First-principles data

According to r2SCAN, In3AlN2As2 (Cmm2) has a calculated band gap of 0.00 eV. According to PBEsol, MgZrBi2 (R-3m) (remark: without LO-TO splitting) has a highest phonon wavenumber at q = 0 (without LO–TO splitting) of 189 cm-1. According to PBE, MoCoSi2 (P4/mmm) has an average volume per atom of 12.5 Å³ per atom. According to PBE+D3(BJ), Ti4Se3Te5 (Pm) has a calculated band gap of 0.00 eV. At the PBE level, Mn8CN (Fm-3m) (remark: doubtful) shows a ρ of 7.289 g cm⁻³, an average distance from each atom to its closest neighbor of 2.029 Å, a unit-cell parameter a of 7.514 Å and an average distance from the Mn site to its first coordination shell of 2.397 Å. At the MACE-MPA-0+D3(BJ) (machine-learned potential) level, strontium pyrotantalate (Sr2Ta2O7) (Fd-3m) shows a B_0 of 146 GPa. At the PBE0@PBE level, Mo4STe7 (Pm) shows a calculated band gap of 1.68 eV. According to LAK, PtNiSi2 (Pmn2_1) (under uniaxial strain of -1% in the [010] direction) has a calculated band gap of 0.00 eV. At the LDA level, copper peroxide (CuO2) (Fd-3m) shows a N(E) within ~0.4 eV of E_F of 1.103 states/eV per atom and a largest atomic spin magnetic moment of 0.000 μB. According to PBE, AgCu2Ge (Pm) (-4.5% [010] uniaxial strain, lateral dimensions fixed) (remark: doubtful) has a strain-induced change in total energy of 16.35 meV per atom. At the LDA level, Ta2PAsO10 (Pm) (under an applied pressure of 10 GPa) shows a calculated band gap of 0.00 eV. According to rSCAN, Fe3In (Pm-3m) has a total magnetic moment per atom of 1.91 μB per atom. At the LDA level, Mg2ZnO3 (P-3m1) ((0001) in-plane biaxial strain of +2%) shows an average volume per atom of 9.4 Å³ per atom. According to PBEsol, rhombohedral BaTiO3 (R3m) (remark: doubtful: it includes the strain energy of another functional's geometry) has a formation enthalpy of -3.17 eV atom⁻¹. Experimentally, BaTiO3 (P4mm) has a formation enthalpy of -1659.8 kJ/mol (298 K). According to PBE, α-titanium ((0001) in-plane biaxial strain of +2.4%) has a N(E) within ~0.2 eV of E_F of 1.107 states/eV per atom, a strain-induced change in total energy of 9.190 meV per atom and a mean in-plane normal stress in the tension-positive convention of 4.499 GPa. According to PBE, Mg2AuIn (Pmm2) (-2% biaxial strain in the (010) plane) has a unit-cell parameter a of 3.392 Å, a cell length b of 4.581 Å, a c-axis lattice parameter of 5.304 Å, a ρ of 7.262 g cm⁻³, an average distance from each atom to its closest neighbor of 2.926 Å and a minimum first-shell distance around In of 2.982 Å. At the PBE level, cassiterite (tin dioxide) (remark: without LO-TO splitting) shows a highest phonon wavenumber at q = 0 (without LO–TO splitting) of 707 cm-1. In the lab, it shows a highest zone-centre phonon of 782 cm⁻¹ (rutile, single crystal, B2g, Raman active). According to MACE-MPA-0+D3(BJ) (machine-learned potential), zinc oxide (ZnO) has an average volume per atom of 12.2 Å³ per atom. Experiment gives ZnO (P63mc) a volume of 11.90 Å³/atom (298 K, diffraction). According to PBE, pyrochlore Bi2Sn2O7 (Fd-3m) (+2% uniaxial strain along [001], other dimensions held) has a strain-induced change in total energy of 4.020 meV per atom and an axial stress under uniaxial loading (tensile positive) of 4.861 GPa. According to PBE+D3, Cu2SnF6 (P-31m) has a total magnetic moment per atom of 0.03 μB per atom. According to RPBE, BeCd3S3Se (R3m) has an average volume per atom of 24.9 Å³ per atom. At the PBE level, Ga2TiO5 (C2/c) (remark: doubtful) shows a directionally averaged hole effective mass (harmonic mean) of 1.113 m0. At the PBE level, BiIn3O6 (R3) shows a lowest zone-centre optic mode frequency (negative when imaginary) of 101.5 cm-1. At the PBE level, CoPd (C2/m) (+0.5% biaxial strain in the (100) plane) shows a N(E) within ~0.2 eV of E_F of 1.195 states/eV per atom, an avg. Fermi velocity v_F of 2.635 10⁵ m/s, a degree of spin polarisation around E_F of -78.20 %, a largest atomic spin magnetic moment of 1.974 μB, a strain-induced change in total energy of 0.749 meV per atom and a mean in-plane normal stress in the tension-positive convention of 1.631 GPa. Measurements on unstrained Co0.5Pd0.5 (alloy, Fm-3m) find an ordered moment of 1.97 μB (for Co, magnetic diffuse neutron scattering).